intermetallic Ru2CoNi [R-3m, No. 166] by MACE-MPA-0 (machine-learned potential) (remark: without LO-TO splitting) → top optical phonon 199 cm-1
SrAu2O4 [I41/a] by HSE06@PBE → calculated smallest direct gap 3.243 eV
vanadium boride V3B4 [Immm, No. 71] by PET-MAD-S 1.6 (machine-learned potential) → volume 8.4 Å³/atom; vs observed: volume 8.62 Å³/atom (295 K, diffraction)
HfPtS2Te2, sheet, +1% uniaxial strain in its plane, at right angles to a shortest lattice vector by PET-MAD-S 1.6 (machine-learned potential) → energy relative to the unstrained cell 0.427 meV/atom, uniaxial stress, positive in tension 0.383 N/m
Co2NiCu2 [Imm2], +0.5% biaxial strain in the (010) plane by PBEsol → lattice constant a 2.462 Å, lattice constant b 3.565 Å, lattice constant c 12.30 Å, density 9.339 g/cm³, mean distance to the nearest neighbour 2.441 Å, shortest distance from Cu to its first shell of neighbours 2.439 Å
intermetallic SrCaCd4Bi4 [P2/m, No. 10], +3% biaxial strain parallel to (001), zero out-of-plane strain by PET-MAD-S 1.6 (machine-learned potential) → energy relative to the unstrained cell 14.19 meV/atom, mean in-plane stress, positive in tension 2.237 GPa
GeSi2N4 [Cc, No. 9], -1% (001) biaxial strain by PBE → longest distance from Ge to its first shell of neighbours 1.853 Å, strain normal to the (001) plane 0.583 %
Li4CuCoO4 [P2/m], +0.5% biaxial strain in the (001) plane by MACE-MPA-0 (machine-learned potential) → energy relative to the unstrained cell 0.309 meV/atom, mean in-plane stress, positive in tension 1.031 GPa
B2CTe [P3m1, No. 156] by LDA → volume 12.2 Å³/atom
cesium indium sulfide CsInS2 [I4/mcm, No. 140] by WC → volume 29.1 Å³/atom
MgZnGe2O6 [R3, No. 146] by PBEsol (remark: doubtful: it includes the strain energy of another functional's geometry) → energy of formation -1.97 eV/atom
lanthanum bismuth aluminum oxide LaBiAl2O6 [R32, No. 155] by PBE → lattice constant a 5.413 Å, lattice constant c 13.14 Å, density 7.438 g/cm³, mean distance to the nearest neighbour 2.028 Å, shortest distance from Al to its first shell of neighbours 1.922 Å, longest distance from Al to its first shell of neighbours 1.933 Å
manganese nickel gold silicide Mn2Ni4AuSi [R-3m, No. 166] by PBEsol → energy of formation -0.21 eV/atom
PdCoGeSi [Pm, No. 6] by PBEsol → density of states within about 0.2 eV of the Fermi level 0.322 states/eV per atom
21R-SiC by RPBE → calculated band gap 1.87 eV; vs observed: band gap 2.86 eV (21R, 4.2 K, indirect, exciton gap (exciton binding energy not added))
B2PSb [R3m, No. 160], external pressure of 8 GPa by PBEsol → volume 13.9 Å³/atom
TaW7 [Cmmm] by EAM (force field) → bulk modulus 293 GPa
lead tin sulfide PbSnS3 [R3m, No. 160], +2.4% biaxial strain parallel to (0001), zero out-of-plane strain by rev-vdW-DF2 → mean distance to the nearest neighbour 2.684 Å, shortest distance from Sn to its first shell of neighbours 2.653 Å, longest distance from Sn to its first shell of neighbours 2.705 Å
MgPbHfTiO6 [F-43m, No. 216] by PBEsol+U → mean electron mass 0.45 m_e
hafnium zirconium oxide HfZr2O6 [C2, No. 5] by r2SCAN+rVV10 → mean electron mass 0.62 m_e
intermetallic NiRh2Sn [Fm-3m, No. 225] by revPBE → net moment 0.26 μB/atom; vs observed: saturation moment per atom 0.15 μB (L2_1 Heusler, 4.2 K, in 66 kOe field)
yttrium ruthenium phosphide YRu2P2 [I4/mmm, No. 139] by PBEsol (remark: without LO-TO splitting) → top optical phonon 433 cm-1
Bi [P4/nmm, No. 129], external pressure of 0.5 GPa by PBEsol → lattice constant a 4.519 Å, lattice constant c 3.225 Å, density 10.54 g/cm³, mean distance to the nearest neighbour 3.214 Å, shortest distance from Bi to its first shell of neighbours 3.214 Å, longest distance from Bi to its first shell of neighbours 3.225 Å; vs observed: Bi (phase not stated) at ambient pressure: density 9.8 g/cm³ (solid phase)
SnSeTe [P-3m1, No. 164], fixed WSeTe cell by r2SCAN+D3(BJ) → mean distance to the nearest neighbour 2.794 Å, mean distance from the Sn site to its 6 nearest neighbours 2.876 Å
Sn2Ge3S2Te3 [Cm] by r²SCAN → volume 27.2 Å³/atom
rutile VO2 [P42/mnm, No. 136], uniaxial strain ε = +3% along [100] by PBEsol → density of states within about 0.2 eV of the Fermi level 0.516 states/eV per atom, spin polarisation near the Fermi level 81.01 %, largest spin moment on one atom 0.798 μB, energy relative to the unstrained cell 4.182 meV/atom, uniaxial stress, positive in tension 4.907 GPa
GeHf2O6 [C222, No. 21], -2% (100) biaxial strain by r²SCAN → mean electron mass 0.63 m_e
ordered As2Se1.5S1.5, atomically thin sheet, uniaxial Δa/a_0 = +2%, with a the shortest lattice vector by PBEsol → lattice constant a 4.224 Å, lattice constant b 11.64 Å, mean distance to the nearest neighbour 2.315 Å, height between the outermost atoms 2.798 Å, shortest distance from Se to its first shell of neighbours 2.391 Å, longest distance from Se to its first shell of neighbours 2.454 Å
lanthanum manganese silicide LaMn9Si2 [I41/amd, No. 141] by PBE → energy of formation -0.10 eV/atom
fergusonite LaNbO4, +3% (001) biaxial strain by HSE06@PBE → calculated smallest direct gap 6.048 eV; vs observed: unstrained LaNbO4 (monoclinic fergusonite, C2/c): band gap 4.35 eV (powder, UV-vis diffuse reflectance)
lanthanum iron aluminum oxide La2FeAlO6 [P4/mmm, No. 123] by TPSS → density of states within about 0.2 eV of the Fermi level 0.253 states/eV per atom, spin polarisation near the Fermi level -57.83 %
FeOsBi2I2 [P2/m] by PBE → density of states within about 0.2 eV of the Fermi level 0.660 states/eV per atom, spin polarisation near the Fermi level -4.30 %, largest spin moment on one atom 0.974 μB